Within WC, ordered K₀.₈Li₀.₂F (R3̄m, No. 166) is found to have a V/N of 16.6 Å³/atom. Within DFT-PBE, Fe4MnSi3 (Amm2) is found to have a V/N of 11.5 Å³/atom. Within SevenNet-l3i5 (machine-learned potential), bcc cesium (under biaxial strain of +3% in the (111) plane) (remark: doubtful: the result may have an error that comes from the set-up or the analysis) is found to have a V/N of 112.0 Å³/atom. In the lab, unstrained Cs (Im-3m) shows a volume of 111.66 Å³/atom (78 K, diffraction). Within GFN1-xTB (tight binding), ordered Zr₀.₂₅Ti₀.₇₅S₂ (P4̄m2, No. 115) (remark: doubtful: it relaxed to a cell whose proportions differ from the given one's by over 8%) is found to have a V/N of 20.9 Å³/atom. Within DFT-PBE, La₂LuScO₆ (lanthanum lutetium scandium oxide) (Cm, No. 8) is found to have a V/N of 15.8 Å³/atom. Within GFN1-xTB (tight binding), 1T-niobium diselenide (under biaxial strain of -1% in the (0001) plane) is found to have a V/N of 17.0 Å³/atom. Measurements on unstrained NbSe2 (P-6m2) find a volume of 22.24 Å³/atom (diffraction). tantalum phosphide (P6̄m2, No. 187) was studied in DFT (LDA), where its V/N equals 15.2 Å³/atom. Within DFT-PBEsol, Al2PAs (R3m) (+0.5% biaxial strain in the (0001) plane) is found to have a V/N of 21.8 Å³/atom. ordered Ga₀.₅Al₀.₅P₀.₅Sb₀.₅ (P222₁, No. 17) was studied in DFT-r2SCAN, where its V/N equals 24.5 Å³/atom. Within DFT-PBE, NbWO₅ (niobium tungsten oxide) (Amm2, No. 38) is found to have a V/N of 13.8 Å³/atom. Within PET-OMat-S (machine-learned potential), stannite Cu2CdSnSe4 (I-42m) is found to have a V/N of 25.3 Å³/atom. When Cu2CdSnSe4 (I-42m) is measured, the volume is 24.26 Å³/atom (diffraction). YIn2AlO6 (R3) (+0.8% uniaxial strain along [0001]) was studied in DFT-r2SCAN, where its V/N equals 12.1 Å³/atom.